{"compound": "CrTi6C4Nb", "space_group": "P-6m2", "method": "PET-OMat-S (machine-learned potential)", "volume [Å³/atom]": 12.6}
{"compound": "LuScO3", "space_group": "R-3", "method": "GGA-PBEsol", "remark": "doubtful: it includes the strain energy of another functional's geometry", "energy relative to the R32 order [meV/atom]": -4.955}
{"compound": "Zn2MgO3", "space_group": "P3m1", "system": "P3m1-ordered, unlike-pair fraction 33%", "method": "AM05", "theoretical smallest direct gap [eV]": 1.461, "lab value": "Zn2MgO3 (alloy, P63mc): band gap = 3.99 eV (film, optical transmission)"}
{"compound": "C15 Pd2Ca", "system": "pressurized to 1.5 GPa", "method": "SevenNet-l3i5 (machine-learned potential)", "lowest optical phonon at the zone centre (negative if imaginary) [cm⁻¹]": 61.84}
{"compound": "Li2Ag2OI2", "space_group": "I4/mmm", "method": "SevenNet-0 (machine-learned potential)", "lowest optical phonon at the zone centre (negative if imaginary) [cm⁻¹]": -42.88}
{"compound": "Cd2Rh", "space_group": "P4/mmm", "method": "MACE-MPA-0 (machine-learned potential)", "formation energy [eV/atom]": -0.16}
{"compound": "Co2PtNiSi4", "space_group": "Pm", "system": "+2% biaxial strain in the (010) plane", "method": "GFN1-xTB (tight binding)", "remark": "doubtful: it relaxed to a cell whose proportions differ from the given one's by over 8%", "energy relative to the unstrained cell [meV/atom]": 5.103, "mean in-plane stress, positive in tension [GPa]": 3.072}
{"compound": "CuZr", "space_group": "Pm-3m", "system": "-1% biaxial strain in the (111) plane", "method": "LDA+SOC", "mean Fermi velocity [10⁵ m/s]": 3.050}
{"compound": "Ga6SbBi5", "space_group": "Pmm2", "system": "under uniaxial strain of +2.4% in the [100] direction", "method": "DFT-LDA", "density of states within about 0.4 eV of the Fermi level [states/eV per atom]": 0.110}
{"compound": "Ge2STe", "space_group": "Cm", "system": "-2.25% biaxial strain parallel to (100), zero out-of-plane strain", "method": "GW (G0W0 from PBE)", "remark": "doubtful: the step to a band edge, which was taken from another method's bands, may not hold here", "theoretical smallest direct gap [eV]": 0.333}
{"compound": "antifluorite K2Se", "system": "+1.5% equibiaxial strain in (001)", "method": "GGA-PBEsol", "mean electron effective mass [m_e]": 0.32}
{"compound": "t-HfO2", "method": "GGA-PBEsol", "energy relative to the Pbca structure [meV/atom]": 35.55}
{"compound": "full-Heusler GaMnCo2", "method": "r²SCAN", "elastic constant C12 [GPa]": 151.5, "elastic constant C44 [GPa]": 157.6, "largest spin moment on one atom [μB]": 2.949, "Poisson's ratio (Hill average)": 0.270, "longitudinal speed of sound in a polycrystal [km/s]": 6.045, "transverse speed of sound in a polycrystal [km/s]": 3.395, "lab value": "ordered moment = 3 μB (L21, for Mn)"}
{"compound": "AgCu2Al", "space_group": "F-43m", "method": "PET-OMat-S (machine-learned potential)", "formation energy [eV/atom]": -0.06}
{"compound": "YLuO3", "space_group": "P3m1", "system": "under uniaxial strain of -0.5% in the [11-20] direction", "method": "GGA-PBEsol", "lattice constant a [Å]": 3.600, "lattice constant c [Å]": 5.747, "density [g/cm³]": 8.064, "mean distance to the nearest neighbour [Å]": 2.225, "shortest distance from Lu to its first shell of neighbours [Å]": 2.140, "mean transverse strain [%]": 0.229}
{"compound": "tetragonal InTe", "method": "GGA-PBE", "formation energy [eV/atom]": -0.29, "lab value": "formation enthalpy = -17.2 kcal/mol (298 K)"}
{"compound": "WSiC2", "space_group": "P3m1", "system": "-3.6% biaxial strain in the (0001) plane", "method": "GGA-PBEsol", "density of states at the Fermi level [states/eV per atom]": 0.325, "mean Fermi velocity [10⁵ m/s]": 4.252, "energy relative to the unstrained cell [meV/atom]": 48.05, "mean in-plane stress, positive in tension [GPa]": -19.26}
{"compound": "Al2CoTi", "space_group": "P4/mmm", "method": "MACE-MPA-0 (machine-learned potential)", "remark": "without LO-TO splitting", "highest zone-center phonon frequency [cm-1]": 331}
{"compound": "Cr3Fe3Sn2", "space_group": "P-6m2", "method": "revTPSS", "remark": "doubtful: it includes the strain energy of another functional's geometry", "formation energy [eV/atom]": 0.13}
{"compound": "Zr2Si3C3Sn2", "space_group": "R3m", "method": "GGA-PBE", "formation energy [eV/atom]": 0.48}
{"compound": "Mo2S2SeTe", "space_group": "P3m1", "system": "+0.5% equibiaxial strain in (0001)", "method": "rVV10", "lattice constant a [Å]": 3.360, "lattice constant c [Å]": 13.04, "density [g/cm³]": 6.024, "mean distance to the nearest neighbour [Å]": 2.525, "shortest distance from Se to its first shell of neighbours [Å]": 2.578, "longest distance from Se to its first shell of neighbours [Å]": 2.578}
{"compound": "Ti4CN3", "space_group": "C2/m", "system": "under uniaxial strain of +1.6% in the [100] direction", "method": "GGA-PBEsol", "longest distance from Ti to its first shell of neighbours [Å]": 2.139, "mean transverse strain [%]": -0.361}
{"compound": "AlGaIn2O6", "space_group": "P-6m2", "method": "DFT-LDA", "mean electron effective mass [m_e]": 0.23}
{"compound": "La2ScAlO6", "space_group": "R-3", "system": "+0.8% biaxial strain in the (0001) plane", "method": "SevenNet-l3i5+D3(BJ) (machine-learned potential)", "volume [Å³/atom]": 12.2}
{"compound": "GeSi2N4", "space_group": "I-42d", "method": "HSE06@PBE", "theoretical smallest direct gap [eV]": 4.737}
{"compound": "PdNi3", "space_group": "P4/mmm", "system": "-3.6% uniaxial strain along [110]", "method": "GGA-PBE", "theoretical band gap [eV]": 0.00}
{"compound": "RuGe", "space_group": "P63/mmc", "system": "starting from the NiAs-type structure", "method": "r²SCAN", "volume [Å³/atom]": 15.4}
{"compound": "Ge3SiO8", "space_group": "Cmmm", "system": "+1.5% equibiaxial strain in (100)", "method": "AM05", "theoretical band gap [eV]": 1.26}
{"compound": "PbHf3C3Sn", "space_group": "P3m1", "system": "pressurized to 6 GPa", "method": "PET-OMAD-S (machine-learned potential)", "volume [Å³/atom]": 17.9}
{"compound": "Zn2SSe", "space_group": "R3m", "method": "PET-OMat-S+D3(BJ) (machine-learned potential)", "volume [Å³/atom]": 21.0}
{"compound": "SnSiO4", "space_group": "P2", "system": "under uniaxial strain of +3% in the [100] direction", "method": "GGA-PBEsol", "lattice constant a [Å]": 5.911, "lattice constant b [Å]": 5.190, "lattice constant c [Å]": 8.335, "density [g/cm³]": 4.147, "mean distance to the nearest neighbour [Å]": 1.721, "shortest distance from Si to its first shell of neighbours [Å]": 1.627}
{"compound": "Al2GaYN4", "space_group": "P-42m", "method": "GGA-PBEsol", "theoretical smallest direct gap [eV]": 2.515}